DFT results

| formula | symmetry | system | functional | electron work function [eV] | experiment |
|---|---|---|---|---|---|
| Tl3Sm (111) | Pm-3m | terminated by Tl3Sm over Tl3Sm | r2SCAN | 3.74 | - |
| ZrMg7 (103) | I4/mmm | terminated by Mg over Mg and Mg | r2SCAN | 3.52 | - |
| V3TiO9 (110) | C2/c | terminated by V over O | r2SCAN | 5.39 | - |
| MnCr2Mo3B4 (011) | Amm2 | terminated by Cr over B | r2SCAN | 4.10 | - |
| Y5Ge3O (0001) | P6_3/mcm | terminated by Y2O over Y3Ge3 | r2SCAN | 2.19 | - |
| CuDy2Ge6 (011) | Amm2 | terminated by Ge over Ge and Cu | r2SCAN | 4.47 | - |
| GaPt3 (110) | I4/mcm | terminated by Pt2Ga2 over Pt | r2SCAN | 4.92 | - |
| Ga4AuPt3Sr2 (001) | P-4m2 | terminated by Sr over Pt | r2SCAN | 2.04 | - |
| Ir2PuSi2 (001) | P4/nmm | terminated by Si over 2 Ir | r2SCAN | 4.86 | - |
| V4C3 | Cmmm | (010) surface, ending in V2C over V2C2 | r2SCAN | 4.40 | - |
| MnYSe3 (001) | Pnma | terminated by Se over Y | r2SCAN | 5.47 | - |
| La5Si2P2 | Cmce | (110) surface, ending in half a plane of La over La and Si | r²SCAN+rVV10 | 2.73 | - |
| CaCu5-type Co5Y (10-11) | - | terminated by YCo2 over Co | r2SCAN | 3.36 | - |
| PtPS4 (101) | P-1 | terminated by S over S and 2 S | r²SCAN+rVV10 | 6.09 | - |
| ScMgAu2Si2 | P-6m2 | (10-11) surface, ending in Au over Si | r2SCAN | 4.04 | - |
| Al6Co5 (001) | Immm | terminated by Co over CoAl2 | r2SCAN | 4.64 | - |
| Fe2Dy3Si3 (001) | Cmcm | terminated by Dy over Fe | r2SCAN | 2.85 | - |
| Al2Pt2PdZr3Mg (011) | Amm2 | terminated by Mg over Pt | r2SCAN | 4.00 | - |
| rock-salt InSe | Fm-3m | (110) surface, ending in InSe over InSe | r2SCAN | 4.23 | InSe (R3m): work function = 4.5 eV ((001) face, XPS secondary-electron cutoff) |
| Cu2InSeS2 | Cc | (001) surface, ending in half a plane of Cu over In | r2SCAN | 5.06 | - |
| NiAs-type IrSn | P63/mmc | (10-10) surface, ending in Sn over 2 Ir | r2SCAN | 4.50 | - |
| TiZr4HfSi4 (100) | P4/m | terminated by Si over Zr, Zr, Si and Ti | r2SCAN | 3.94 | - |
| Zr2SbP (0001) | P6_3/mmc | terminated by Sb over Zr | r2SCAN | 5.33 | - |
| GaAuMg2La (001) | I4mm | terminated by a half layer of Au over La | r2SCAN | 3.48 | - |